{"compound": "NaSn3", "space_group": "Pm-3m", "system": "-1.2% strain applied along the [001] axis", "method": "DFT-PBEsol", "volume [Å³/atom]": 25.5}
{"compound": "GaAlN2", "space_group": "P3m1", "system": "P3m1 order with 50% unlike pairs", "method": "revPBE", "volume [Å³/atom]": 11.6}
{"compound": "rhombohedral YOF", "space_group": "R-3m", "system": "under biaxial strain of -2.4% in the (0001) plane", "method": "DFT-PBEsol", "volume [Å³/atom]": 12.5, "expt.": "unstrained YOF (R-3m): volume = 13.10 Å³/atom (diffraction)"}
{"compound": "Ge9Sn2Si", "space_group": "Cm", "method": "DFT (LDA)", "volume [Å³/atom]": 23.7}
{"compound": "Ti2CoNi3Si6", "space_group": "Amm2", "system": "+3% strain applied along the [001] axis", "method": "DFT-PBE", "volume [Å³/atom]": 14.2}
{"compound": "rock-salt TiN", "system": "under biaxial strain of +0.75% in the (001) plane", "method": "DFT-PBEsol", "volume [Å³/atom]": 9.4, "expt.": "unstrained TiN (Fm-3m): volume = 9.49 Å³/atom (diffraction)"}
{"compound": "Sc3GaN4", "space_group": "P4/mmm", "method": "DFT-PBEsol", "volume [Å³/atom]": 10.8}
{"compound": "LiHgP", "space_group": "F-43m", "system": "under biaxial strain of +1% in the (111) plane", "method": "DFT-PBE", "volume [Å³/atom]": 19.8}
{"compound": "PtNiGe2", "space_group": "Pmc2_1", "system": "under biaxial strain of -2.4% in the (001) plane", "method": "DFT-PBE", "volume [Å³/atom]": 15.0}
{"compound": "Mn6SnGe", "space_group": "P4/mmm", "method": "PET-OMat-S (machine-learned potential)", "remark": "not the ground state", "volume [Å³/atom]": 12.9}
{"compound": "KLaTiNbO6", "space_group": "F-43m", "system": "-0.8% strain applied along the [111] axis", "method": "DFT-PBEsol", "volume [Å³/atom]": 12.3}
{"compound": "SnSi7C8", "space_group": "Cm", "method": "DFT-PBEsol", "volume [Å³/atom]": 11.0}
{"compound": "SiGe", "space_group": "P3m1", "method": "DFT-PBEsol", "volume [Å³/atom]": 21.3}
{"compound": "La2Co2Pt4P3", "space_group": "I4_1/amd", "method": "DFT-PBE", "volume [Å³/atom]": 17.5}
{"compound": "rock-salt CdS", "method": "DFT-PBEsol", "volume [Å³/atom]": 19.7, "expt.": "CdS (F-43m): volume = 24.81 Å³/atom (diffraction)"}
{"compound": "NaMgAs", "space_group": "P4/nmm", "method": "PET-OMat-S+D3(BJ) (machine-learned potential)", "volume [Å³/atom]": 22.0, "expt.": "volume = 23.26 Å³/atom (diffraction)"}